Task: estimate the HSE06 hybrid DFT result for chalcopyrite CuGaSe2 in I-42d.
Answer: calculated smallest direct gap 1.41 eV
Measurements on CuGaSe2 (I-42d) find a band gap of 1.68 eV (chalcopyrite, 300 K).

Q: What does HSE06 hybrid DFT give for CrTaO4 in I41md?
A: The calculated bandgap is 4.01 eV.
When CrTaO4 (alloy, P42/mnm) is measured, the band gap is 2.82 eV (UV-vis diffuse reflectance).

Q: What does r²SCAN+rVV10 give for orthorhombic Pt2GaSb in Pmn21, No. 31?
A: The heat of formation is -0.54 eV/atom.

Task: estimate the r²SCAN, with independent particles result for monoclinic Zr8O2N3 in C2/m, No. 12.
Answer: film k at 365 nm 2.18 and film n at 365 nm 2.43

Q: What does PBE0 give for trigonal Sc4In2O9 in P-3c1, No. 165?
A: The calculated smallest direct gap is 6.29 eV and the density ρ is 5.12 g/cm3.

Task: estimate the r²SCAN with the gap of HSE06, with independent particles result for orthorhombic MgCd2Te3 in Cmc21, No. 36.
Answer: film k at 193 nm 2.24 and film n at 193 nm 1.85

Task: estimate the HSE06 hybrid DFT result for monoclinic Ca2NdTaO6 in Pc, No. 7 (remark: 4f moments left out).
Answer: net spin moment 0.00 Bohr magnetons per atom

Task: estimate the r²SCAN+rVV10 result for Y2SnTe4 in C2/m.
Answer: cell volume per atom 35.1 Å³ per atom

Task: estimate the r2SCAN meta-GGA result for monoclinic NaMg2Al6VSi6O19(BO3)3(OH)3 in Cm, No. 8 (remark: the magnetic order is undecided).
Answer: maximum on-site magnetic moment 1.42 μB, μ_0M_s 0.04 T and E(lowest non-FM order) − E(FM) 0.0 meV per magnetic atom

Task: estimate the strained cells' levels (r²SCAN, without spin-orbit coupling) result for Sc2TeS2 in Immm.
Answer: electron deformation potential 3.2 eV

Task: estimate the r2SCAN meta-GGA result for monoclinic Ho3Cu4Sn4 in C2/m, No. 12 (remark: 4f levels left out).
Answer: calculated bandgap 0.00 eV

Task: estimate the G0W0 with the Wannier-Mott model (from r²SCAN) result for SrCaSn in Pnma (remark: with the binding by the Wannier-Mott model).
Answer: calculated optical band gap (G0W0-BSE) 0.83 eV and lowest G₀W₀-BSE excitation energy at Q = 0 0.83 eV